{"formula": "Li8Te3O", "sg": "Pm-3m", "xc": "HSE06@PBE", "calculated min. direct gap [eV]": 2.377}
{"formula": "GeSb2S4", "case": "sheet", "xc": "DFT (LDA)", "remark": "doubtful: it includes the strain energy of another functional's geometry", "ΔHf [eV atom⁻¹]": -0.27}
{"formula": "YReRu2Si2", "sg": "Cmmm", "xc": "WC", "near-Fermi-level density of states (DOS, window half-width ≈ 0.2 eV) [states/eV per atom]": 0.822}
{"formula": "TaSTe", "case": "sheet, +1% biaxial strain in its plane", "xc": "DFT (PBE)", "mean nearest-neighbour distance [Å]": 2.597, "height difference Δz between the highest and lowest atoms [Å]": 3.305, "min. Ta–1NN distance [Å]": 2.484, "longest Ta–neighbour distance in the first coordination sphere [Å]": 2.484}
{"formula": "Mg2AuAg", "sg": "Fm-3m", "case": "(111) in-plane biaxial strain of -3%", "xc": "DFT (LDA)", "calculated band gap [eV]": 0.00}
{"formula": "wilkmanite (Ni3Se4)", "sg": "C2/m", "case": "(010) in-plane biaxial strain of +1.5%", "xc": "BLYP", "average volume per atom [A^3/atom]": 19.2, "observed": "unstrained Ni3Se4 (C2/m): volume 16.79 Å³/atom (diffraction)"}
{"formula": "Ge5Si", "sg": "Imm2", "xc": "DFT (PBEsol)", "longest Ge–neighbour distance in the first coordination sphere [Å]": 2.462}
{"formula": "rock-salt SiC", "sg": "Fm-3m", "xc": "r²SCAN+D3(BJ)", "remark": "doubtful: it includes the strain energy of another functional's geometry", "energy relative to the P3m1 phase [meV atom⁻¹]": 801.8}
{"formula": "CoCu", "sg": "P-6m2", "case": "uniaxial [11-20] strain of -1.6%", "xc": "DFT (PBE)", "near-Fermi-level density of states (DOS, window half-width ≈ 0.2 eV) [states/eV per atom]": 0.976, "mean Fermi velocity ⟨vF⟩ [10⁵ m/s]": 3.197, "spin polarization near EF [%]": -64.86, "max. atomic spin moment ms [μ_B]": 1.590}
{"formula": "ZnHgSTe", "sg": "P3m1", "xc": "hybrid DFT (HSE06)", "calculated band gap [eV]": 0.50}
{"formula": "NaYF4", "sg": "R-3m", "xc": "PBE0@PBE", "calculated band gap [eV]": 10.05}
{"formula": "layered hexagonal AlN", "sg": "P63/mmc", "case": "initial structure: P63/mmc", "xc": "PW91", "Voigt–Reuss–Hill shear modulus [GPa]": 123.0, "aggregate Young's modulus Y (VRH) [GPa]": 307.7, "relative energy vs. the sphalerite-type polymorph [meV atom⁻¹]": 97.04, "ν_VRH": 0.251, "isotropic aggregate VP [km/s]": 10.39, "observed": "AlN (P63mc): shear modulus 131 GPa, Young's modulus 345 GPa (bulk value), Poisson's ratio 0.25 (ceramic, 298 K), longitudinal speed of sound 11 km/s"}
{"formula": "cubic perovskite BaTiO3", "case": "3 GPa", "xc": "DFT (PBE)", "electron band mass [m_e]": 0.59, "observed": "BaTiO3 (P4mm): electron mass 6.5 m_e (n-type)"}
{"formula": "RhCo", "sg": "P-6m2", "case": "(0001) in-plane biaxial strain of +1%", "xc": "DFT (PBEsol)", "lattice strain perpendicular to the (0001) planes [%]": -0.577}
{"formula": "LiFe2ZnAs2", "sg": "P4mm", "xc": "DFT (PBE)", "bulk modulus B0 [GPa]": 96}
{"formula": "PtPd2Ni3Si3", "sg": "Amm2", "case": "(010) in-plane biaxial strain of -0.8%", "xc": "PET-OMAD-S (machine-learned potential)", "average volume per atom [A^3/atom]": 12.3}